Calculated properties

With r2SCAN meta-GGA, we obtain for Rh5Pt (Cmmm, no. 65) a net magnetization of 0.00 μ_B/atom.
With HSE06 hybrid DFT, we obtain for Mg7Zn2Fe21O39N (Cm) a theoretical bandgap energy of 1.46 eV.
With r2SCAN+rVV10, we obtain for Au2RuTe3 (Pm, no. 6) a formation energy of -0.18 eV atom⁻¹.
Calculations on BiHfCl7 (Pmc2_1, no. 26) with rev-vdW-DF2 yield a mean atomic volume of 28.9 Å^3/atom.
Calculations on Tc2ZnSi3 (C2, no. 5) with r2SCAN meta-GGA yield a formation energy of -0.43 eV atom⁻¹.
Calculations on a Ni3Pd4(107) slab (I4/mmm, no. 139) with r2SCAN meta-GGA yield a surface energy σ of 1.54 J m⁻².
Calculations on Zr2Re3Zn (P6_3/mmc, no. 194) with r2SCAN meta-GGA yield a formation energy of -0.39 eV atom⁻¹.
With DD-RSH-CAM with spin-orbit coupling, we obtain for LiLuO2 (R-3m, no. 166) a theoretical bandgap difference (lowest direct − fundamental, DD-RSH-CAM) of 0.12 eV.
Calculations on PbPtS3 (Pnma, no. 62) with r2SCAN+rVV10 yield a net magnetization of 0.00 μ_B/atom.
Calculations on GeRuSiO6 (P2_1/c, no. 14) with r2SCAN meta-GGA yield a ρ_calc of 4.54 g/cc, an energy relative to the most stable decomposition products of 166 meV per atom and an energy of cohesion of 5.39 eV atom⁻¹.
Calculations on a beta-tellurium dioxide(106) slab with r2SCAN+D4 yield a surface energy σ of 0.31 J m⁻².
Calculations on Ga2SiN3 (Cm) with r2SCAN meta-GGA yield a ρ_calc of 5.34 g/cc, an energy relative to the most stable decomposition products of 185 meV per atom and an energy of cohesion of 4.80 eV atom⁻¹.
With r2SCAN meta-GGA, we obtain for Sc6Ni12Cu6Ga14Ge (R3, no. 146) a formation energy of -0.49 eV atom⁻¹.
Calculations on MnZrF8 (C2, no. 5) with r2SCAN+U yield a shear modulus of elasticity of 13 GPa and a Young's modulus of 35 GPa.
In experiments on SrO2 (I4/mmm), the volume is 13.76 Å³/atom (diffraction). With r2SCAN meta-GGA, we obtain for SrO2 (C2) a mean atomic volume of 15.2 Å^3/atom.
Calculations on a Be4Ni3Al5O16(110) slab (C2/m, no. 12) with r2SCAN meta-GGA yield a surface energy σ of 1.75 J m⁻².
Calculations on FeAsO3 (R-3, no. 148) with r2SCAN+U+rVV10 yield a ρ_calc of 4.44 g/cc and an energy relative to the most stable decomposition products of 38 meV per atom.
Calculations on YMo6Se8 (R-3, no. 148) with r2SCAN meta-GGA yield a net magnetization of 0.00 μ_B/atom.
Calculations on Al2TiS4 (I-42d) with r2SCAN+rVV10 yield a theoretical bandgap energy of 0.00 eV.
With r2SCAN meta-GGA, we obtain for Co2Ni3B2 (C2/c) a formation energy of -0.17 eV atom⁻¹.
Calculations on BiSc2Se5 (C2/m, no. 12) with r2SCAN+rVV10 yield a mean atomic volume of 26.0 Å^3/atom.
With r2SCAN+U, we obtain for Y2Cu2O5 (Pbam) a highest magnetic moment on any atom of 0.61 μ_B, a volume magnetization μ_0M of 0.00 T and a FM stabilisation energy against the most favourable competing order of -115 meV per magnetic atom.
With r2SCAN+U, we obtain for LiNiRhO4 (Imma) a formation energy of -1.30 eV atom⁻¹.
With r2SCAN meta-GGA, we obtain for SrCuZnF7 (P2_1/c, no. 14) a formation energy of -2.73 eV atom⁻¹.